{"formula": "ordered InGa0.5Al0.5Sb0.5As2.5", "sg": "Cm", "case": "+3% uniaxial strain along [001]", "xc": "r2SCAN meta-GGA", "strain energy Es [meV/atom]": 4.341, "applied uniaxial stress (σ > 0 for tension) [GPa]": 1.798}
{"formula": "CuHg2InTe4", "sg": "Cm", "case": "+3.6% biaxial strain in the (010) plane, other dimensions held", "xc": "GGA-PBEsol", "lowest Γ-point phonon frequency excluding acoustic modes (imaginary reported as negative) [cm⁻¹]": 25.24}
{"formula": "ordered In0.6Ga0.4P0.4Sb0.6", "sg": "R3m", "case": "+1% uniaxial strain along [0001]", "xc": "DFT-LDA", "strain energy Es [meV/atom]": 0.862, "applied uniaxial stress (σ > 0 for tension) [GPa]": 0.983}
{"formula": "MgCN2 (magnesium cyanamide)", "sg": "R-3m", "case": "+2% biaxial strain in the (0001) plane, other dimensions held", "xc": "r2SCAN meta-GGA", "strain energy Es [meV/atom]": 5.217, "average in-plane normal stress (+ tensile, − compressive) [GPa]": 3.682}
{"formula": "RhIn2", "sg": "Cmc21", "case": "+3% uniaxial strain along [001]", "xc": "WC", "near-Fermi-level density of states (DOS, window half-width ≈ 0.2 eV) [states/eV per atom]": 0.424}
{"formula": "Ca2AsPS6", "sg": "R3", "case": "+1% biaxial strain in the (0001) plane, other dimensions held", "xc": "HSE06+D3", "remark": "without LO-TO splitting", "highest phonon wavenumber at q = 0 (without LO–TO splitting) [cm⁻¹]": 582}
{"formula": "Cs2Cd2OSe2", "sg": "C2/m", "xc": "MACE-MPA-0 (machine-learned potential)", "formation energy [eV atom⁻¹]": -1.07}
{"formula": "ordered Cs0.5Rb1.5PtH2", "sg": "Amm2", "xc": "r2SCAN+SOC", "volume [Å³/atom]": 24.1}
{"formula": "CsLiZnS2", "sg": "C2/c", "xc": "GGA-PBEsol", "formation energy [eV atom⁻¹]": -1.14}
{"formula": "WTiSiGe3", "sg": "Amm2", "xc": "PET-OMat-S (machine-learned potential)", "GH [GPa]": 91.98, "polycrystalline Young's modulus (Hill) [GPa]": 225.6, "ν_VRH": 0.227, "vL (polycrystal) [km s⁻¹]": 5.488, "vt (polycrystal) [km s⁻¹]": 3.263, "θD from the mean sound velocity [K]": 433.2}
{"formula": "MgPdO3", "sg": "P6322", "xc": "r2SCAN meta-GGA", "mh* (harmonic average over directions) [m_e]": 3.279}
{"formula": "SrZnGa", "sg": "P63/mmc", "xc": "HSE06 hybrid DFT", "remark": "doubtful: it relaxed to a cell whose proportions differ from the given one's by over 8%", "computed electronic band gap [eV]": 0.00}
{"formula": "CdZn2Te3", "sg": "C2221", "xc": "DFT-LDA", "CBM effective mass [m_e]": 0.07}
{"formula": "V2Pd3", "sg": "I4/mmm", "xc": "PET-OMat-S (machine-learned potential)", "remark": "without LO-TO splitting", "highest phonon wavenumber at q = 0 (without LO–TO splitting) [cm⁻¹]": 265}
{"formula": "ordered Cd0.25Zn0.75S", "sg": "Amm2", "case": "+1.6% biaxial strain in the (001) plane, other dimensions held", "experiment": "Cd0.25Zn0.75S (alloy, P63mc): band gap 3.2 eV (film, optical absorption)", "xc": "MS1", "computed direct band gap [eV]": 2.050}
{"formula": "InGa2BSb3P", "sg": "Cm", "xc": "CAM-B3LYP", "volume [Å³/atom]": 25.2}
{"formula": "Hf2Ta3VC6", "sg": "P3m1", "xc": "PET-OMAD-S (machine-learned potential)", "lowest Γ-point phonon frequency excluding acoustic modes (imaginary reported as negative) [cm⁻¹]": 75.44}
{"formula": "WMo2S5Te", "sg": "P3m1", "case": "-0.5% biaxial strain in the (0001) plane", "xc": "HSE06+D3(BJ)", "computed electronic band gap [eV]": 0.50}
{"formula": "Au2S (gold(I) sulfide)", "sg": "Pn-3m", "case": "at 1 GPa", "xc": "GGA-PBEsol", "lowest Γ-point phonon frequency excluding acoustic modes (imaginary reported as negative) [cm⁻¹]": 14.21}
{"formula": "CrTiSiC3", "sg": "P3m1", "xc": "HSE06 hybrid DFT", "incompressibility [GPa]": 189}
{"formula": "MgSc2Pd3", "sg": "P4/mmm", "case": "+3.6% uniaxial strain along [110]", "xc": "mBEEF", "strain energy Es [meV/atom]": 8.845, "applied uniaxial stress (σ > 0 for tension) [GPa]": 4.608}
{"formula": "LiTiRhPb", "sg": "F-43m", "xc": "GGA-PBEsol", "CBM effective mass [m_e]": 1.00}
{"formula": "W4Nb3Mo", "sg": "Cm", "case": "+1.5% biaxial strain in the (001) plane", "xc": "DFT-LDA", "near-Fermi-level density of states (DOS, window half-width ≈ 0.2 eV) [states/eV per atom]": 0.468, "strain energy Es [meV/atom]": 9.352, "average in-plane normal stress (+ tensile, − compressive) [GPa]": 6.223}
{"formula": "Rh2Co3Ni", "sg": "C2/m", "xc": "HSE06 hybrid DFT", "near-Fermi-level density of states (DOS, window half-width ≈ 0.2 eV) [states/eV per atom]": 0.318, "near-EF spin polarization [%]": -19.85, "largest local magnetic moment (spin contribution) [μB]": 2.308}
{"formula": "BaSr2CoSi2O8", "sg": "P-3m1", "xc": "r2SCAN+rVV10", "remark": "doubtful", "CBM effective mass [m_e]": 2.63}
{"formula": "Sb2O5 (antimony pentoxide)", "sg": "Fdd2", "case": "-2% biaxial strain in the (001) plane", "xc": "r2SCAN meta-GGA", "strain energy Es [meV/atom]": 4.089, "average in-plane normal stress (+ tensile, − compressive) [GPa]": -2.203}
{"formula": "B2 TiRu", "sg": "Pm-3m", "case": "+6.75% shear strain between [001] and [110]", "xc": "r2SCAN meta-GGA", "near-Fermi-level density of states (DOS, window half-width ≈ 0.2 eV) [states/eV per atom]": 0.228, "avg. Fermi velocity vF [10⁵ m/s]": 7.426, "strain energy Es [meV/atom]": 18.85, "shearing stress [GPa]": 6.282}
{"formula": "Rb2LaBiTe4", "sg": "P2/m", "xc": "r2SCAN meta-GGA", "remark": "without LO-TO splitting", "highest phonon wavenumber at q = 0 (without LO–TO splitting) [cm⁻¹]": 139}
{"formula": "W5Mo3", "sg": "Im-3m", "xc": "DFT-LDA", "volume [Å³/atom]": 15.3}
{"formula": "AlSCl", "sg": "P3m1", "xc": "optPBE-vdW", "volume [Å³/atom]": 24.0}
{"formula": "WGe", "sg": "P213", "xc": "SevenNet-l3i5 (machine-learned potential)", "volume [Å³/atom]": 15.5}
{"formula": "InGa2As3", "sg": "P63mc", "xc": "GGA-PBEsol", "remark": "without LO-TO splitting", "highest phonon wavenumber at q = 0 (without LO–TO splitting) [cm⁻¹]": 265}